Calculated properties

compound & symmetry & system & measured & method & remark & result \\
\hline
HfWMo2N4 & C2/m & - & - & SevenNet-l3i5 (machine-learned potential) & - & volume 10.7 Å³ per atom \\
BaSrZr2O6 & Amm2 & - & - & GGA-PBEsol & - & calculated band gap 3.23 eV \\
orthorhombic Mg$_3$CO & Cmme & - & - & GGA-PBE & - & volume 14.2 Å³ per atom \\
rhombohedral BiAuAsI & R3m & - & - & PBE+D3(BJ) & - & density 7.528 g/cm³; mean distance to the nearest neighbour 2.613 Å; lattice constant a 4.145 Å; lattice constant c 27.03 Å; mean distance from the I site to its 3 nearest neighbours 2.849 Å \\
In2ScAlN4 & Pm & on the lattice of In2GaAlN4 & - & GGA-PBE & doubtful & hole mass (harmonic mean over directions) 0.490 m_e \\
monoclinic lithium tantalum niobium oxide (Li$_2$TaNbO$_6$) & C2 & - & - & rSCAN & doubtful & hole mass (harmonic mean over directions) 1.465 m_e \\
CrTeO4F & C2/c & - & - & PBE+U & - & net magnetic moment 0.00 μB per atom \\
monoclinic cadmium mercury sulfide (Cd$_7$HgS$_8$) & Cm & - & - & GGA-PBEsol & - & shortest distance from Hg to its first shell of neighbours 2.546 Å; longest distance from Hg to its first shell of neighbours 2.550 Å \\
orthorhombic strontium tin titanium oxide (Sr$_2$SnTiO$_6$) & Pmm2 & - & - & GGA-PBE & - & mean electron effective mass 0.41 electron masses \\
rhombohedral PbSi$_4$C$_5$ & R3m & - & - & GFN1-xTB (tight binding) & - & elastic constant C13 74.30 GPa; elastic constant C33 398.6 GPa; elastic constant C44 91.27 GPa \\
orthorhombic CrGa$_4$ intermetallic & Immm & - & - & GGA-PBEsol & not the ground state & formation energy 0.14 eV per atom \\
Y2OSe2 & - & sheet & - & optB88-vdW & - & ionization potential 4.94 eV \\
HfZrGe2O8 & I-4m2 & - & - & MACE-MPA-0 (machine-learned potential) & - & shear modulus (Hill average) 76.73 GPa; Young's modulus (Hill average) 203.4 GPa; elastic constant C11 329.8 GPa; elastic constant C12 75.82 GPa; elastic constant C13 137.7 GPa; elastic constant C33 415.0 GPa \\
tetragonal silver zinc indium telluride (AgZn$_2$InTe$_4$) & I$\bar{4}$2m & - & - & GGA-PBEsol & - & formation energy -0.30 eV per atom \\
trigonal CuCeSiH & P$\bar{3}$m1 & - & - & GGA-PBE & - & bulk modulus 93 GPa \\
Sn2SeTe & R-3m & - & - & GGA-PBEsol & - & volume 28.5 Å³ per atom \\
CrB-type ScSi & - & - & melting point = 1785 °C, or 2058 K (possibly incongruent) & r²SCAN & - & density of states within about 0.2 eV of the Fermi level 0.479 states/eV per atom; mean Fermi velocity 4.588 10⁵ m/s; melting point 2114 K \\
rhombohedral lithium magnesium manganese oxide (Li$_2$MgMn$_3$O$_8$) & R$\bar{3}$m & +2.4% uniaxial strain along [0001], other dimensions held & - & PET-OMat-S (machine-learned potential) & - & energy relative to the unstrained cell 2.902 meV/atom; uniaxial stress, positive in tension 3.638 GPa \\
tetragonal scandium aluminum nitride (Sc$_3$Al$_2$N$_5$) & I4/mmm & - & - & GGA-PBEsol & - & formation energy -1.67 eV per atom \\
cubic TlI & Pm$\bar{3}$m & - & volume = 36.99 Å³/atom (diffraction) & GGA-PBEsol & - & volume 35.2 Å³ per atom \\
vanadium selenide (VSe$_2$) & - & freestanding sheet & - & GGA-PBE & doubtful: so small a gap may close between the k-points & calculated band gap 0.09 eV \\
rhombohedral AuAg$_3$In intermetallic & R3m & +1.5% biaxial strain in the (0001) plane & - & r²SCAN & doubtful & energy relative to the unstrained cell 2.778 meV/atom \\
WZ InP & - & -3% biaxial strain in the (11-20) plane & unstrained InP (F-43m): volume = 25.03 Å³/atom (diffraction) & PBE+rVV10L & - & volume 25.2 Å³ per atom \\
orthorhombic Zn$_3$Cd$_2$Se$_4$Te & Imm2 & +3% biaxial strain in the (001) plane & - & LDA & doubtful: the gap is so narrow that the bands may be inverted & hole mass (harmonic mean over directions) 0.095 m_e \\
trigonal FeCo$_2$ intermetallic & P$\bar{3}$m1 & - & - & MS2 & - & density of states within about 0.2 eV of the Fermi level 0.751 states/eV per atom; mean Fermi velocity 3.666 10⁵ m/s; spin polarisation near the Fermi level -60.16 %; largest spin moment on one atom 2.680 μB \\
orthorhombic barium zirconium tin oxide (Ba$_3$ZrSn$_2$O$_9$) & Cmmm & - & - & rigid-ion Morse (force field) & - & lowest optical phonon at the zone centre (negative if imaginary) 95.33 cm⁻¹ \\
orthorhombic TaSi$_4$C$_5$ & Imm2 & - & - & r²SCAN & - & density 5.312 g/cm³; mean distance to the nearest neighbour 1.901 Å; lattice constant a 3.112 Å; lattice constant b 15.98 Å; lattice constant c 4.442 Å; mean distance from the Ta site to its 4 nearest neighbours 2.101 Å \\
tetragonal Ta$_4$MoWCo$_2$ intermetallic & P4/mmm & +1.5% biaxial strain in the (110) plane & - & GGA-PBE & - & lattice constant a 4.477 Å; lattice constant c 6.421 Å; density 14.48 g/cm³; mean distance to the nearest neighbour 2.753 Å; shortest distance from Mo to its first shell of neighbours 2.752 Å; longest distance from Mo to its first shell of neighbours 2.752 Å \\
tetragonal iron zirconium silicide (Fe$_2$ZrSi$_2$) & I4/mmm & - & - & GGA-PBE & - & density of states within about 0.2 eV of the Fermi level 0.832 states/eV per atom \\
fluorite-type Al$_2$Pt & Fm$\bar{3}$m & - & - & GGA-PBE & - & density of states within about 0.2 eV of the Fermi level 0.397 states/eV per atom; mean Fermi velocity 9.954 10⁵ m/s \\
trigonal magnesium zinc oxide (Mg$_2$ZnO$_3$) & P$\bar{3}$m1 & +1% uniaxial strain along [0001] & - & GGA-PBE & - & lowest optical phonon at the zone centre (negative if imaginary) 126.0 cm⁻¹; mean electronic relative permittivity 3.754; long-wavelength refractive index (mean over directions) 1.938; birefringence (extraordinary less ordinary index) -0.013 \\
rhombohedral Gd$_2$SeTe & R$\bar{3}$m & - & - & GGA-PBEsol & - & density of states within about 0.2 eV of the Fermi level 0.949 states/eV per atom; mean Fermi velocity 2.061 10⁵ m/s; largest spin moment on one atom 6.717 μB \\